Computed values

Task: estimate the r²SCAN result for Cd substituting for Ir (CdIr) in A15 Mo3Ir (substituted fraction x = 1/8).
Answer: length of lattice vector a 4.980 Å, ⟨d⟩ from the doped site to its 12 NNs 2.817 Å and lattice volume change on a per-atom basis 0.756 %

Q: What does r²SCAN give for P substituting for In (PIn) in delafossite silver indium oxide (space group R-3m, no. 166) (substituted fraction x = 1/7)?
A: The length of lattice vector a is 3.204 Å, the unit-cell parameter c is 19.28 Å, the ⟨d⟩ from the doped site to its 6 NNs is 1.760 Å and the lattice volume change on a per-atom basis is -3.198 %.

Task: estimate the r²SCAN result for Mo substituting for Pd (MoPd) in tetragonal PdNiGe (space group P4/nmm, no. 129) (Mo doping level: 25%).
Answer: length of lattice vector a 3.628 Å, unit-cell parameter c 6.191 Å, ⟨d⟩ from the doped site to its 13 NNs 2.838 Å and lattice volume change on a per-atom basis 0.676 %

Task: estimate the r²SCAN result for Pd18Tl2In25 (space group R3m) (far pair).
Answer: length of lattice vector a 13.73 Å, unit-cell parameter c 16.64 Å and minimum Tl–Tl separation 5.563 Å

Q: What does r²SCAN give for Ag substituting for Pd (AgPd) in tetragonal ZrPd2Au (space group I4/mmm, no. 139) (substituted fraction x = 1/16)?
A: The length of lattice vector a is 4.055 Å, the unit-cell parameter c is 8.172 Å, the ⟨d⟩ from the doped site to its 12 NNs is 2.892 Å and the lattice volume change on a per-atom basis is 0.478 %.

Task: estimate the r²SCAN result for tetragonal Zr4AuGa (space group P4/mcc, no. 124).
Answer: length of lattice vector a 6.787 Å and unit-cell parameter c 5.412 Å

Q: What does r²SCAN give for tetragonal Zr2Nb2CN (space group P4mm, no. 99)?
A: The length of lattice vector a is 3.151 Å and the unit-cell parameter c is 9.157 Å.

Q: What does HSE give for rhombohedral RbLi2InCl6 (space group R-3, no. 148)?
A: The length of lattice vector a is 6.457 Å, the unit-cell parameter c is 23.55 Å, the crystallographic density Dx is 2.501 g/cm^3, the mean nearest-neighbor separation is 2.607 Å and the minimum nearest-neighbour distance is 2.527 Å.

Task: estimate the r²SCAN result for Bi substituting for Ta (BiTa) in tetragonal TaPd (space group P4/nmm, no. 129) (substituted fraction x = 1/16).
Answer: length of lattice vector a 3.297 Å, unit-cell parameter c 6.090 Å, ⟨d⟩ from the doped site to its 14 NNs 3.035 Å and lattice volume change on a per-atom basis 0.970 %

Q: What does r²SCAN give for orthorhombic Mg5YPt (space group Cmcm, no. 63)?
A: The length of lattice vector a is 4.283 Å, the lattice parameter b is 10.10 Å and the unit-cell parameter c is 14.25 Å.

Task: estimate the r²SCAN result for W substituting for Zr (WZr) in cubic Sr2ZrAlO6 (space group Fm-3m, no. 225) (substituted fraction x = 1/4).
Answer: length of lattice vector a 7.882 Å, ⟨d⟩ from the doped site to its 6 NNs 1.922 Å and lattice volume change on a per-atom basis -1.860 %

Q: What does r²SCAN give for hexagonal Mg3Hf3Zr (space group P6_3/m, no. 176)?
A: The length of lattice vector a is 8.489 Å and the unit-cell parameter c is 4.967 Å.

Q: What does r2SCAN+D3(BJ) give for Lu substituting for Sb (site 1 of 3) in δ-Sb2Te (1 in 24)?
A: The length of lattice vector a is 4.318 Å, the unit-cell parameter c is 17.55 Å, the ⟨d⟩ from the doped site to its 3 NNs is 3.073 Å and the lattice volume change on a per-atom basis is -0.689 %.

Q: What does GGA-PBEsol give for NaLiTe (space group Pnma)?
A: The length of lattice vector a is 7.632 Å, the lattice parameter b is 4.557 Å and the unit-cell parameter c is 8.282 Å.
When NaLiTe (Pnma) is measured, a = 7.74 Å (Guinier X-ray powder diffraction, on the paper's own axes).

Task: estimate the r²SCAN result for MgMnP (space group P4/nmm).
Answer: length of lattice vector a 3.711 Å, unit-cell parameter c 6.335 Å, crystallographic density Dx 4.196 g/cm^3, mean nearest-neighbor separation 2.484 Å and minimum nearest-neighbour distance 2.413 Å

Task: estimate the HSE result for monoclinic In2HfSiO7 (space group Cm, no. 8).
Answer: length of lattice vector a 6.589 Å, lattice parameter b 8.839 Å, unit-cell parameter c 5.234 Å, crystallographic density Dx 6.094 g/cm^3, mean nearest-neighbor separation 1.829 Å and lattice angle β of the conventional cell 101.4 deg

Q: What does HSE give for Cs substituting for K (CsK) in rhombohedral KBOC (K3B6O10Cl) (space group R3m, no. 160) (substituted fraction x = 1/9)?
A: The length of lattice vector a is 10.09 Å, the unit-cell parameter c is 9.065 Å, the ⟨d⟩ from the doped site to its 6 NNs is 2.996 Å and the lattice volume change on a per-atom basis is 1.630 %.

Q: What does r²SCAN give for orthorhombic TaNbMo2 (space group Cmm2, no. 35)?
A: The length of lattice vector a is 3.202 Å, the lattice parameter b is 4.629 Å, the unit-cell parameter c is 9.027 Å, the crystallographic density Dx is 11.56 g/cm^3, the mean nearest-neighbor separation is 2.714 Å and the minimum nearest-neighbour distance is 2.670 Å.

Task: estimate the HSE result for F substituting for O (FO) (site 4 of 4) in triclinic K6CuSi2O8 (space group P-1, no. 2) (substituted fraction x = 1/16).
Answer: length of lattice vector a 6.201 Å, lattice parameter b 6.718 Å, unit-cell parameter c 7.765 Å, average distance from the dopant atom to the nearest neighboring atom 1.725 Å and lattice volume change on a per-atom basis 2.231 %

Task: estimate the r²SCAN result for monoclinic Cd2MnSbO6 (space group C2/m, no. 12) (remark: not the ground state).
Answer: length of lattice vector a 9.570 Å, lattice parameter b 5.425 Å and unit-cell parameter c 5.294 Å

Task: estimate the r²SCAN result for wurtzite-stannite Cu2CdSiS4.
Answer: length of lattice vector a 7.610 Å, lattice parameter b 6.440 Å and unit-cell parameter c 6.239 Å
In experiments on it, a = 7.6, b = 6.48, c = 6.25 Å (diffraction, on the paper's own axes).

Q: What does r²SCAN give for Cd substituting for Hf (CdHf) in rocksalt hafnium carbide (space group Fm-3m, no. 225) (substituted fraction x = 1/16)?
A: The length of lattice vector a is 4.647 Å, the ⟨d⟩ from the doped site to its 6 NNs is 2.425 Å and the lattice volume change on a per-atom basis is 0.865 %.

Q: What does HSE give for IrSbP (space group P21/c)?
A: The length of lattice vector a is 6.201 Å, the lattice parameter b is 6.162 Å, the unit-cell parameter c is 6.230 Å, the crystallographic density Dx is 10.42 g/cm^3, the mean nearest-neighbor separation is 2.410 Å and the lattice angle β of the conventional cell is 112.6 deg.

Task: estimate the r²SCAN result for W3Mo5 (space group P4mm).
Answer: length of lattice vector a 4.466 Å and unit-cell parameter c 6.317 Å